## rhombohedral PbSiAs2 (R3m, #160), +1.5% (0001) biaxial strain
HSE06 results
remark: doubtful: the step to a band edge, which was taken from another method's bands, may not hold here
calculated E_g^dir: 0.461 eV

## orthorhombic ordered Hf0.25Ti0.75O2 (Cmmm, #65), uniaxially strained by +0.75% along [010]
HSEsol results
calculated E_g^dir: 3.561 eV

## orthorhombic ZnSiO3 (Ibam, #72), -1% (100) biaxial strain
GGA-PBEsol results
calculated E_g^dir: 3.682 eV

## SnPtS4 (P-3m1)
LDA results
calculated E_g^dir: 1.227 eV

## trigonal WSeTe (P3m1, #156)
HSE06@PBE results
calculated E_g^dir: 1.088 eV

## trigonal SrZn2P2 (P-3m1, #164), +4.5% shear, axes [11-20] and [0001]
HSE06@PBE results
calculated E_g^dir: 1.730 eV
observed: unstrained SrZn2P2 (P-3m1): smallest direct gap 1.89 eV (powder, diffuse reflectance)

## smithsonite (ZnCO3) (R-3c), +1% biaxial strain in the (0001) plane
HSE06@PBE results
calculated E_g^dir: 6.807 eV

## orthorhombic Ga4Al2P5As (Pmm2, #25)
GGA-PBE results
calculated E_g^dir: 1.647 eV